Simulation summary

- zinc blende Si0.5Ge0.5, (111) plane strained biaxially by +1%: DFT-r2SCAN mean atomic volume 21.6 Å³/atom
- KAg2PO3S (Cm), lattice fixed to that of KNa2PO3S: DFT-r2SCAN static εr 10.2
- In5As3SO2 (Pmm2), [100] axis strained uniaxially by +0.8%: PET-OMat-S (machine-learned potential) (remark: without LO-TO splitting) highest-frequency Γ mode without LO–TO splitting 469 1/cm
- FeGe2 (I4/mcm), at 6 GPa: DFT-PBEsol electronic DOS in a window of about ±0.2 eV centered on the Fermi energy 0.495 states/eV per atom, spin polarisation near the Fermi level -30.86 %, maximum atom-resolved spin moment 1.093 μB [experiment: FeGe2 (I4/mcm) at ambient pressure: ordered moment = 1.2 μB (for Fe)]
- ordered SrMgSe0.5S1.5 (Pmm2): MS1 calculated band gap Eg 2.78 eV
- GdHBr2 (P63/mmc): PBEsol+U+SOC net spin moment 1.74 μB/atom
- cobalt nickel germanide (CoNi2Ge3) (P4/mmm): LAK (remark: doubtful: it includes the strain energy of another functional's geometry) ΔHf 0.18 eV atom⁻¹
- Mo3As2P (R32): LAK (remark: doubtful: it includes the strain energy of another functional's geometry) ΔH_mix relative to MoP (P-6m2) and MoAs (P-6m2) 19.18 meV atom⁻¹
- Y-Pd-In-Al compound Y3PdIn2Al3 (P-62m): DFT-r2SCAN e-ph resistivity at 300 K (I ∥ ab) 26.79 μΩ cm, c-axis electron-phonon resistivity at 300 K 40.78 μΩ cm, e-ph coupling constant 0.205, electron MFP at 300 K 10.74 nm
- BiSbIn2O6 (Pmn21): DFT-r2SCAN mean Sb–neighbor distance (3 nearest neighbors) 2.061 Å
- Hf-Cd-Ga compound HfCdGa2 (P4/mmm): DFT-PBEsol mean atomic volume 17.6 Å³/atom
- ordered Mg0.25Hg0.25Zn0.5Te (P3m1): TASK calculated band gap Eg 1.54 eV
- magnesium hafnium nitride (MgHfN2) (R-3m), [0001] axis strained uniaxially by -0.5%: PBEsol on HSE06 bands with spin–orbit coupling mean mobility of electrons over crystal directions at 300 K 292.0 cm² V⁻¹ s⁻¹, electron mobility along the stress direction at 300 K 279.8 cm² V⁻¹ s⁻¹, μn (⊥ stress, avg., 300 K) 298.0 cm² V⁻¹ s⁻¹, isotropically averaged hole mobility (T = 300 K) 80.83 cm² V⁻¹ s⁻¹, 300 K mobility of holes in the loading direction 64.97 cm² V⁻¹ s⁻¹, average μh normal to the stress axis at 300 K 88.76 cm² V⁻¹ s⁻¹
- tantalum tungsten sulfide (TaW2S4) (C2/m): r²SCAN+D3(BJ) mean atomic volume 16.2 Å³/atom
- RuMo2Al (Ama2): DFT-HSE06 electronic DOS in a window of about ±0.2 eV centered on the Fermi energy 0.542 states/eV per atom
- V-Rh compound VRh (Pm-3m): PBEsol+SOC net spin moment 0.80 μB/atom
- ordered Mg0.25Cd0.75Se (P-43m), lattice fixed to that of MgCd3S4: DFT-r2SCAN calculated band gap Eg 1.95 eV
- CGe8Si3 (P3m1): DFT-r2SCAN electronic DOS in a window of about ±0.4 eV centered on the Fermi energy 0.082 states/eV per atom
- Ba2MnO2Cl2 (I4/mmm), lattice fixed to that of Sr2MnO2Cl2: rVV10 lowest q = 0 optical phonon frequency ν_opt (minus sign if imaginary) 80.20 1/cm
- Ba-Ag-Pb compound BaAg2Pb2 (I4/mmm): HSE12s+SOC mean atomic volume 29.3 Å³/atom
- PbSnSSe (P21/m): PET-OMAD-S (machine-learned potential) mean atomic volume 26.0 Å³/atom
- ordered Cs0.5Rb0.5LiS (P4mm): DFT-r2SCAN volumetric mass density 3.285 g/cc, mean nearest-neighbour distance 2.825 Å, unit-cell parameter a 4.433 Å, length of lattice vector c 7.624 Å, S-site bond length averaged over the 4 nearest neighbours 2.552 Å
- strontium zirconium lead oxide (Sr4ZrPb3O12) (P-1): DFT-PBEsol ΔHf -2.20 eV atom⁻¹
- Mg-Ta-Ti compound MgTa2Ti (P4/mmm): HISS+SOC calculated band gap Eg 0.00 eV